Simulation summary

| crystal | space group | case | theory | remark | result | experiment |
|---|---|---|---|---|---|---|
| cubic thallous iodide | - | - | HSE06@PBE | - | calculated energy band gap 2.38 eV | TlI (Cmcm): band gap = 2.79 eV |
| indium(II) selenide (InSe) | - | nanosheet, biaxially strained in plane by +2% | LDA | - | lowest ω_opt(Γ) (< 0 if imaginary) 69.49 cm-1 | - |
| Bi2ScIn3Sb2Te12 | - | nanosheet | PBE | - | calculated smallest direct gap 0.151 eV | - |
| LaTiAl2O6 | Imm2 | - | PBEsol | - | formation energy from the elements -3.10 eV atom⁻¹ | - |
| CuCo2As2O8 | P1 | - | r2SCAN | - | magnetic moment per atom 0.00 μB/atom | - |
| Al4AsSb2P | Pm | - | PBE | - | lowest ω_opt(Γ) (< 0 if imaginary) 48.79 cm-1 | - |
| Cu5NiSn2 | Amm2 | at p = 10 GPa | PBEsol | - | cell parameter a 4.187 Å; unit-cell parameter b 5.264 Å; unit cell dimension c 9.261 Å; crystal density 9.986 g/cc; mean nearest-neighbor separation 2.531 Å; shortest Cu–neighbor distance in the first coordination shell 2.488 Å | - |
| Ge9Si7 | Cm | - | PBEsol | - | formation energy from the elements 0.01 eV atom⁻¹ | - |
| In2Ga3N5 | R3m | - | PBEsol | - | bulk modulus 160 GPa | - |
| CaCu5-type lanthanum pentanickel | - | - | revTPSS | - | electronic density of states near the Fermi level (within about 0.2 eV) 0.854 states/eV per atom; spin polarisation of the electronic states near the Fermi level -39.22 %; largest local spin magnetic moment μ_spin 0.368 Bohr magnetons | - |
| InGaP2 | P3m1 | - | PBE | - | calculated energy band gap 0.49 eV | InGaP2 (phase not stated): band gap = 1.83 eV (p-type layer in tandem cell) |
| GeSiO4 | P21 | +1.5% uniaxial strain along [100], other dimensions held | r2SCAN | - | mean nearest-neighbor separation 1.632 Å; shortest Ge–neighbor distance in the first coordination shell 1.719 Å; longest Ge–neighbour distance in the first coordination sphere 1.738 Å | - |
| SnGeSeTe | R3m | - | B3LYP | - | calculated energy band gap 0.82 eV | - |
| HgZnSTe | P3m1 | - | PBEsol | - | formation energy from the elements -0.28 eV atom⁻¹ | - |
| In2GaAlN4 | Pmm2 | - | PET-MAD-S 1.6 (machine-learned potential) | - | formation energy from the elements -0.42 eV atom⁻¹ | - |
| GeSSe | C2 | C2 site ordering | PET-OMAD-S (machine-learned potential) | - | G_VRH 11.12 GPa; aggregate Young's modulus Y (VRH) 27.47 GPa; ω_max(Γ) of the simulation cell 379.4 cm-1; energy relative to the I212121 ordering 2.054 meV atom⁻¹; Hill-averaged Poisson ratio 0.235; aggregate compressional wave velocity VP 2.816 km s⁻¹ | - |
| orthorhombic La2TiO5 | - | (001) biaxial strain, ε = +2% | PBEsol | - | volume per atom 15.4 A^3/atom | unstrained La2TiO5 (Pnma): volume = 15.47 Å³/atom (diffraction) |
| Pb2TiSnO6 | I4/m | - | PBE | - | CBM effective mass 0.38 m_e | - |
| MnGeS2 | C2/m | -1% biaxial strain in the (001) plane | LDA (VWN)+U | - | largest local spin magnetic moment μ_spin 4.446 Bohr magnetons | - |
| In5AlP6 | P3m1 | - | B3LYP | - | calculated energy band gap 1.85 eV | - |
| Mg3MnO4 | C2/m | - | rigid-ion Morse (force field) | - | volume per atom 9.9 A^3/atom | - |
| orthorhombic nickel monogermanide | Pnma | (001) biaxial strain, ε = -0.75% | PET-OMAD-S (machine-learned potential) | - | strain energy 0.911 meV atom⁻¹; mean in-plane stress σ∥ (positive = tensile) -1.470 GPa | - |
| NiTaSe2Te2 | P-6m2 | - | PBEsol | - | calculated energy band gap 0.00 eV | - |
| In3Ga2N2As3 | R3m | - | SevenNet-0 (machine-learned potential) | without LO-TO splitting | highest Γ-point phonon frequency 495 cm-1 | - |